Computed values

When tetragonal LuTaO4 (lutetium tantalate) (#115) (under an applied pressure of 4.5 GPa) is calculated with PBEsol (remark: doubtful), the electron effective mass m* is 0.64 m0.
We ran LAK on monoclinic HfGePbO6 (#3) and found that its electron effective mass m* is 1.00 m0.
We ran r2SCAN on orthorhombic Zn7S6Se (#44) and found that its electron effective mass m* is 0.18 m0.
When antifluorite beryllium carbide (uniaxial strain ∥ [111]: -2.25%) is calculated with PBE, the electron effective mass m* is 0.30 m0.
We ran AM05 on cubic TiSiO4 (titanium orthosilicate) (#216) (initial space group F-43m) and found that its electron effective mass m* is 3.65 m0.
When rhombohedral Mg2NCl (magnesium nitride chloride) (#166) is calculated with LDA, the electron effective mass m* is 0.23 m0.
When trigonal CdZn3S4 (#156) ((0001)-plane biaxial strain: +2%) is calculated with TPSS, the electron effective mass m* is 0.17 m0.
When rhombohedral Cs2LiScCl6 (#166) is calculated with PBE (remark: doubtful), the electron effective mass m* is 3.60 m0.
When monoclinic TaNbSb2O10 (#6) is calculated with PBEsol, the electron effective mass m* is 0.53 m0.
When rhombohedral Sc2YGa2N5 (#160) is calculated with PBEsol, the electron effective mass m* is 0.41 m0.
As measured, SrTiO3 (Pm-3m) has an electron mass of 1.5 mₑ (a cyclotron mass, at a low temperature, by quantum oscillations, on electron-doped single crystals). When SrTiO3 (Amm2) is calculated with PBEsol, the electron effective mass m* is 0.56 m0.
When tetragonal ScPb2SbO6 (#123) is calculated with r2SCAN+rVV10, the electron effective mass m* is 0.30 m0.